DFT results

PBEsol+D3(BJ) gives LaB4C2 (Amm2) (remark: doubtful) a mean density of states in a window of roughly ±0.4 eV centred on E_F of 0.206 states/eV per atom.
WC predicts that MoWC(11-20) surface (P3m1) (4.6 Å slab) has a work function of 3.92 eV.
PBE predicts that the neutral H interstitial in InAlO3 (R3c) (40-site supercell) has a calculated largest energy gap near the Fermi level of 2.112 eV and a calculated energy gap between occupied and unoccupied states of 0.000 eV.
AM05 predicts that AlGa3N4(11-20) surface (P3m1) (4.7 Å slab) has an electron affinity χ of 3.87 eV.
LDA gives a two-dimensional (2D) nanosheet of In2Bi2As3Br3 (remark: doubtful) an electron affinity χ of 5.38 eV.
HSE06@PBE predicts that the (100) surface of BSbO4 (I-4) (12.0 Å film) has an electron affinity χ of 3.54 eV.
HSE06@PBE gives CdMgS2(11-20) surface (P3m1) (6.1 Å slab) a calculated bandgap energy of 3.52 eV.
LDA gives CrGe2Se3 (Immm) a V/N of 19.8 Å^3/atom.
In experiments on TiN (Fm-3m), the work function is 4.7 eV. r²SCAN predicts that the (110) surface of rock-salt TiN (Fm-3m) (17.8 Å film) has a work function of 2.97 eV.
r²SCAN predicts that Na2H (P-3m1) has a cell length a of 3.434 Å and a lattice parameter c of 6.169 Å.
PBE+D3(BJ) predicts that 3C-SiC(110) surface (d_slab = 10.8 Å, hydrogen termination) has an electron affinity χ of 3.27 eV.
PBE0@PBE predicts that SiCO4(010) surface (Cc) (7.8 Å slab) has a calculated bandgap energy of 8.53 eV.
In the lab, MoTe2 (P63/mmc) shows a band gap of 1.0 eV (2H). rev-vdW-DF2 gives 2H-MoTe2 a calculated bandgap energy of 0.73 eV.
PBE predicts that a neutral Ti antisite on the Zr site in TiZrN2 (R-3m) (32-site supercell) has a mean density of states in a window of roughly ±0.4 eV centred on E_F of 0.398 states/eV per atom.
PBEsol gives the (11-20) surface of Ti2OS2 (P-6m2) (8.4 Å film) a work function of 4.48 eV.
PBEsol gives CoRh (R-3m) a V/N of 12.2 Å^3/atom.
PBE+D3(BJ) predicts that Sn2Hf2Se7S (Cm) has a direction-averaged hole mass m_h (harmonic mean) of 0.652 mₑ and an alloy formation enthalpy from the P3m1 parent compounds HfSnS4 and HfSnSe4 of -8.358 meV atom⁻¹.
PBEsol predicts that the (11-20) surface of CdHgZn3S5 (R3m) (7.8 Å film) has an average nearest-neighbour interatomic distance of 2.329 Å, an extent of the slab's atomic coordinates along the surface normal of 6.756 Å and a shortest interatomic distance d_min of 2.237 Å.
revTPSS gives a film with its surfaces parallel to the (001) planes of LuScO3 (roughly 12 angstroms thick, using the ordered phase's crystallographic axes) an electron affinity χ of 2.00 eV.
r²SCAN predicts that Ge incorporated on the In sublattice in AlInMgO4 (Imma) (site fraction 1/4) has a cell length a of 5.894 Å, a b-axis lattice constant of 6.116 Å, a lattice parameter c of 8.518 Å, an average distance from the impurity site to the 6 nearest atoms of 1.940 Å and a relative change in mean atomic volume of -1.479 %.
rVV10 gives Au incorporated on the Ge sublattice in GeBi2Te4 (R3m) (site fraction 1/4) a cell length a of 4.418 Å, a lattice parameter c of 42.16 Å, an average distance from the impurity site to the 3 nearest atoms of 2.748 Å and a relative change in mean atomic volume of -0.512 %.
GFN1-xTB (tight binding) predicts that a neutral Si-on-C antisite in Si2CGe (Pmn21) (32-atom cell) has a mean density of states in a window of roughly ±0.4 eV centred on E_F of 0.159 states/eV per atom.
PBE predicts that PtKCsC2 (P3m1) (remark: doubtful: the cell and its end members may not have kept one structure) has an alloy formation enthalpy from the P-3m1 parent compounds Cs2PtC2 and K2PtC2 of 19.73 meV atom⁻¹.
HSE06 predicts that SiGeO4 (Pnc2) (remark: doubtful: it includes the strain energy of another functional's geometry) has an alloy formation enthalpy from the Pbcn parent compounds GeO2 and SiO2 of 21.13 meV atom⁻¹.